Simulation summary

When Ca2N2S [C2/c, No. 15] is calculated with HISS, the volume is 18.1 Å³ per atom.

We ran PET-MAD-S 1.6 (machine-learned potential) on bronze-phase TiO2 (uniaxial strain ε = +1% along [010]) and found that its energy relative to the unstrained cell is 0.841 meV/atom and its uniaxial stress, positive in tension is 2.254 GPa.

We ran PET-OMAD-S (machine-learned potential) on cubic BaF2 (-3% (001) biaxial strain) and found that its energy relative to the unstrained cell is 9.974 meV/atom and its mean in-plane stress, positive in tension is -2.783 GPa.

We ran SevenNet-0+D3(BJ) (machine-learned potential) on AlAcSrO4 [I4mm, No. 107] and found that its energy of formation is -3.26 eV per atom.

When RbCsN3I [P4212, No. 90] is calculated with PET-MAD-S 1.6 (machine-learned potential), the transverse speed of sound in a polycrystal is 1.557 km/s and the elastic Debye temperature is 168.3 K.

When HgAsAlSeTe3 [P1, No. 1] is calculated with HSEsol, the elastic Debye temperature is 142.4 K.

We ran rVV10 on Sn4HfS6Se4 [P3m1, No. 156] (+1.5% (0001) biaxial strain) and found that its lowest optical phonon at the zone centre (negative if imaginary) is 13.78 cm⁻¹.

When Sn2Cu2Zr [I4/mmm, No. 139] is calculated with r²SCAN, the energy of formation is -0.04 eV per atom.

When Pt8Mn [I4/mmm, No. 139] (+6.75% shear, axes [100] and [001]) is calculated with r²SCAN, the lowest optical phonon at the zone centre (negative if imaginary) is 88.62 cm⁻¹.

When ZnMgCd4Se5Te [Cm, No. 8] (-1% (001) biaxial strain) is calculated with r2SCAN0+SOC, the volume is 27.9 Å³ per atom.

We ran BEEF-vdW on Hf4N2AsTe [P-6m2, No. 187] and found that its volume is 16.3 Å³ per atom.

We ran PET-OMAD-S (machine-learned potential) on AlGaZnS4 [I-4, No. 82] and found that its energy of formation is -0.89 eV per atom.

When Zr3Cu4Si2 [P-62m] is calculated with GGA-PBEsol, the volume is 15.1 Å³ per atom. In the lab, Zr3Cu4Si2 (P-62m) shows a volume of 15.55 Å³/atom (diffraction).

We ran HSE06 on PdCu4 [I4/m] and found that its bulk modulus is 136 GPa.

When Hg7S4Se3 [R3m, No. 160] is calculated with r²SCAN, the lowest optical phonon at the zone centre (negative if imaginary) is 13.73 cm⁻¹.

When SnCu2Te3 [Imm2, No. 44] is calculated with optB86b-vdW, the density of states within about 0.2 eV of the Fermi level is 0.140 states/eV per atom.

We ran HISS on ScBa2O3 [Immm, No. 71] and found that its volume is 18.2 Å³ per atom.

When TaTlKCsSe4 [I222, No. 23] is calculated with r²SCAN, the mean electron mass is 1.01 electron masses.

We ran HSE06 on ZnAuLa2 [Pm, No. 6] and found that its volume is 27.6 Å³ per atom.

When MgScSe2 [R-3m] is calculated with vdW-DF3-opt2, the density of states within about 0.2 eV of the Fermi level is 0.558 states/eV per atom and the mean Fermi velocity is 3.621 10⁵ m/s.

When SnAu [P6/mmm, No. 191] (in the CuSn lattice) is calculated with HSE03, the lowest optical phonon at the zone centre (negative if imaginary) is -93.77 cm⁻¹.

We ran r²SCAN on MgCd3SeTe3 [P3m1] and found that its volume is 33.3 Å³ per atom.

When Ga3NiSr [I4mm, No. 107] is calculated with WC, the density of states within about 0.2 eV of the Fermi level is 0.505 states/eV per atom.

We ran HSEsol on Al3ScN4 [R3m, No. 160] and found that its computed band gap is 4.09 eV.